First-principles data

## Cs₂CrF₄ (space group I4/mmm)
HSEsol results
remark: not the ground state
magnetic moment: 0.00 μB per atom

## Co₄CdIn₃ (space group P4/mmm), on the lattice of Co4ZnIn3
OFR2 results
density of states within about 0.2 eV of the Fermi energy: 0.560 states/eV per atom

## Cu2PtNiAl4 (space group Imma)
r²SCAN+rVV10 results
density of states within about 0.4 eV of the Fermi energy: 0.234 states/eV per atom
relative energy vs. P4/mmm ordering: -5.855 meV atom⁻¹

## CsGeN (space group P4/nmm)
HSE06 results
density ρ: 3.411 g cm⁻³
nearest-neighbor distance averaged over all atoms: 2.178 angstrom
lattice constant a: 5.807 angstrom
lattice parameter c: 6.339 angstrom
d_avg (Ge site to first-shell neighbours): 1.671 angstrom

## CaMn2P2 (space group P-3m1)
r²SCAN results
magnetic moment: 1.19 μB per atom

## NaCuI6 (space group P-1), on the lattice of NaAuI6
PET-OMAD-S (machine-learned potential) results
Voigt–Reuss–Hill shear modulus: 3.63 GPa
Hill-averaged Young's modulus: 9.21 GPa
VRH Poisson's ratio: 0.268
longitudinal acoustic velocity (polycrystalline average): 1.637 km s⁻¹
polycrystalline transverse sound velocity: 0.921 km s⁻¹
Debye temperature ΘD from the average sound velocity: 88.37 K

## Pt₂Co₇Ni (space group P3m1), at 20 GPa
r²SCAN results
density of states within about 0.2 eV of the Fermi energy: 0.612 states/eV per atom
spin polarisation of the electronic states near the Fermi level: -57.48 %
largest on-site spin moment: 1.884 μB

## AsSb (space group P2₁/m)
PBEsol+D3(BJ) results
remark: doubtful: it includes the strain energy of another functional's geometry
relative total energy (C2/m phase taken as zero): 155.6 meV atom⁻¹

## PtCo (space group R3̄m), on the lattice of PtRu
PBEsol results
density of states within about 0.2 eV of the Fermi energy: 1.125 states/eV per atom
Fermi-surface average of vF: 3.815 10⁵ m/s
spin polarisation of the electronic states near the Fermi level: -66.00 %
largest on-site spin moment: 2.007 μB
expt.: unstrained PtCo (CuAuI type, P4/mmm): ordered moment 1.6 μB (for Co, ordered)

## C₁₀H₈BrN₃O₂ (space group P2₁/m)
rVV10 results
mean atomic volume: 10.5 A^3/atom
expt.: volume 11.20 Å³/atom (250 K, diffraction)

## Pd₂CuSn₄ (space group R3̄m), +3% biaxial strain in the (11-20) plane, other dimensions held
optB88-vdW results
theoretical band gap Eg: 0.00 eV

## KRb₃Li₄Te₄ (space group Fmm2)
PBEsol+D4 results
mean atomic volume: 30.1 A^3/atom

## Ca2Al2Se3Te2 (space group P-3m1)
PBEsol+D3(BJ) results
theoretical band gap Eg: 1.58 eV

## SrPbH₂O₂ClBr (space group P3m1)
LDA results
mean atomic volume: 18.1 A^3/atom

## Mn2Ag5Ga (space group Pbam)
PET-OMat-S (machine-learned potential) results
remark: not the ground state
minimum optical phonon frequency ω_min at the Γ point (imaginary modes negative): 36.57 1/cm

## Ta₃B₄ (space group Immm), +1.2% biaxial strain in the (001) plane
r²SCAN results
maximum first-shell Ta–neighbour separation r_max: 2.524 angstrom
εzz (z normal to the (001) plane): -0.636 %